Simulation summary

Formula & Symmetry & System & measured & Functional & Remark & Result \\
\hline
NiAl5 & R-3c & - & - & DFT-PBE & - & average DOS within approximately ±0.4 eV of the Fermi level 0.449 states/eV per atom \\
InOF & Fddd & +4.5% [100]/[010] shear strain & - & PET-OMat-S (machine-learned potential) & without LO-TO splitting & maximum zone-center phonon frequency (no LO-TO splitting) 587 cm-1 \\
YCo₂Si₂ & I4/mmm & - & - & DFT-PBEsol & - & mean atomic volume 14.2 Å³ per atom \\
LaPdFeGe₂ & F222 & - & - & DFT-PBEsol & - & average DOS within approximately ±0.4 eV of the Fermi level 0.745 states/eV per atom; largest local magnetic moment (spin contribution) 2.110 μ_B \\
GeBiSbTe₄ & - & two-dimensional crystal & - & WC & - & orientationally averaged effective hole mass (harmonic average) 0.432 m_0 \\
Ge₂N₂O & Cmc2₁ & biaxially strained by +2% in the (100) plane, cell otherwise fixed & - & DFT-PBE & - & conduction-band effective mass 0.30 m_0 \\
Li2LuCl5 & I4/m & -1.5% uniaxial strain along [110] & - & WC & doubtful & conduction-band effective mass 1.11 m_0 \\
MoN & P63/mmc & at 4 GPa & MoN (P63mc) at ambient pressure: volume 10.01 Å³/atom (diffraction) & DFT-PBE & - & mean atomic volume 10.0 Å³ per atom \\